First-principles data

[DFT-PBEsol] Sc2SeTe2, Se_Te^× (6-fold site) in a sheet, periodic cell with 35 atoms (remark: doubtful): E_vac − E_VBM = 5.39 eV
[PBEsol+U] TiSiO4 (titanium orthosilicate) (space group Cmmm, No. 65), (1 0 0)-oriented surface, 6.3-Å-thick slab: E_vac − E_VBM = 7.91 eV
[rev-vdW-DF2] TaMoS2Se2 (space group P-6m2, No. 187), P_S, on 1 of 8 sublattice sites: substitution energy = 2.11 eV
[DFT-PBE] trirutile-type magnesium ditantalate(0 0 1) slab, 9.3-Å-thick slab: calculated smallest direct gap = 2.627 eV [lab value: MgTa2O6 (P42/mnm): optical gap = 4.28 eV (at an unstated temperature, from the absorption edge in transmission, on a single crystal)]
[PBE+D3] beta-Si3N4 (space group P63/m), (0001) surface, 4.4 Å film (remark: doubtful: it includes the strain energy of another functional's geometry): surface energy = 3.03 J m⁻² [lab value: Si3N4 (phase not stated): mean surface energy = 1.8 J/m² (powder, clean, not oxidised)]
[DFT-PBE] Ge3C(11-20) slab (space group P-6m2, No. 187), 5.5-Å-thick slab: work function Φ = 4.48 eV
[HSEsol] SnBiSbTe4 (space group R3m, No. 160), free-standing 2D crystal, 2 ML: calculated band-gap energy = 0.66 eV
[DFT-PBE] NbW2CrP2 (space group P4mm, No. 99), Cr_P^× (next to 1 Nb, 8 P and 5 W), periodic cell with 24 atoms: average outward relaxation of the first-neighbor shell around the defect = -0.011 angstrom, maximum host-atom displacement Δr_max = 0.126 angstrom
[DFT-PBEsol] 6H-zinc(II) sulfide: calculated largest E_g near the Fermi energy = 2.110 eV, calculated energy gap between occupied and unoccupied states = 2.110 eV [lab value: band gap = 3.84 eV (6H)]
[DFT-PBE] Ni (nickel) (space group Fm-3m, No. 225), (0 0 1)-oriented surface, 5.3-Å-thick slab: surface energy = 2.25 J m⁻² [lab value: Ni (Fm-3m): mean surface energy = 1.94 J/m² (at melting point, in vacuum, zero creep)]
[DFT-PBE] Sc3AlN4 (space group P2_1/m, No. 11): ΔE_f = -1.67 eV per atom
[DFT-PBEsol] FeAl, (110) film, about 8 Å thick, with Ti for the outermost Al: work function Φ = 4.92 eV
[PBE+D3(BJ)] TiSnSe4 (space group P2/m, No. 10), Sb_Sn, on 1 of 4 sublattice sites: substitution energy = 0.30 eV
[PBE0@PBE] Ga4Te2SeS, sheet (remark: doubtful): E_vac − E_VBM = 6.34 eV
[PET-MAD-S 1.6 (machine-learned potential)] WMoN2 (space group P6_3/mmc, No. 194), S_N, on 1 of 16 sublattice sites: substitution energy = 1.92 eV
[PBE+D3] InGaSb2(11-20) slab (space group P3m1, No. 156), 9.1-Å-thick slab: calculated smallest direct gap = 0.988 eV [lab value: bulk Ga0.5In0.5Sb (alloy, F-43m): band gap = 0.43 eV]
[DFT-PBE] spinel cadmium thiochromite (space group Fd-3m, No. 227), Vac_Cr^×, supercell size: 28 atoms, reference: pure elements: formation enthalpy = 3.87 eV
[DFT-PBE] face-centered cubic palladium: mean atomic volume = 15.3 A^3/atom [lab value: volume = 14.71 Å³/atom (diffraction)]
[r2SCAN+rVV10] NaTiO2 (space group R3m, No. 160), Zr_Ti, on 1 of 7 sublattice sites: substitution energy = -0.07 eV
[DFT-PBE] Sn5Ge3 (space group P-43m, No. 215), Al_Ge, on 1 of 12 sublattice sites: DOS near E_F (about ±0.4 eV) = 0.115 states/eV per atom
[MACE-MPA-0 (machine-learned potential)] Pd2Si (dipalladium silicide) (space group Fm-3m, No. 225), Cu_Pd, on 1 of 16 sublattice sites: substitution energy = 1.10 eV
[HSE06@PBE] wurtzite gallium(III) phosphide(10-10) slab, 16.6-Å-thick slab: conduction band minimum below the vacuum level = 3.54 eV [lab value: GaP (cubic, F-43m): electron affinity = 4 eV]
[DFT-PBEsol] Sc2O3 (scandium(III) oxide) (space group R-3, No. 148): density ρ = 3.775 g cm⁻³, mean nearest-neighbor separation = 2.051 angstrom, cell parameter a = 5.360 angstrom, lattice parameter c = 14.63 angstrom, average distance between Sc and its 3 nearest neighbours = 2.073 angstrom [lab value: Sc2O3 (Ia-3): density = 3.864 g/cm³ (powder, given as specific gravity)]
[DFT-PBEsol] RbZnBr3(10-10) slab (space group P6_3/mmc, No. 194), 6.4-Å-thick slab: mean nearest-neighbor separation = 2.752 angstrom, film thickness (nucleus to nucleus) = 4.010 angstrom, shortest interatomic contact = 2.550 angstrom
[DFT-PBEsol] Nb3Sn (niobium stannide), (111)-oriented film, approx. thickness 7 Å, Ga instead of the outermost Sn: DOS near E_F (about ±0.2 eV) = 1.316 states/eV per atom
[DFT-PBEsol] Mg3Se2S (space group Cmc2_1, No. 36): density ρ = 2.926 g cm⁻³, mean nearest-neighbor separation = 2.488 angstrom, cell parameter a = 12.47 angstrom, length of lattice vector b = 7.192 angstrom, lattice parameter c = 6.653 angstrom, average distance between Se and its 4 nearest neighbours = 2.569 angstrom
[MACE-MPA-0 (machine-learned potential)] Sn3ZnO4 (space group Pm-3m, No. 221): ΔE_f = -0.88 eV per atom
[DFT-PBE] OsPtO4(0 1 0) slab (space group Cmmm, No. 65), 6.4-Å-thick slab: work function Φ = 6.60 eV
[DFT-HSE06] NiIBr, free-standing 2D crystal (remark: doubtful): conduction band minimum below the vacuum level = 3.68 eV
[DFT-PBE] beta1-Cu3Al: cell parameter a = 5.854 angstrom [lab value: a = 5.84 Å (DO_3)]
[DFT-PBE] CoAl (space group Pmmn), (100) surface, 8.0 Å film: DOS near E_F (about ±0.2 eV) = 0.983 states/eV per atom, near-E_F spin polarization = -32.61 %, maximum local spin moment = 1.097 μ_B
[DFT-r2SCAN] L10 PdPt, Pt_Pd^×, periodic cell with 32 atoms (remark: doubtful): DOS near E_F (about ±0.4 eV) = 1.486 states/eV per atom